As measured, unstrained O2Ti (P42/mnm) has a volume of 10.38 Å³/atom (diffraction).
Q: What does GFN1-xTB (tight binding) give for rutile O₂Ti (+1% biaxial strain in the (001) plane)?
A: The volume is 9.4 Å³/atom.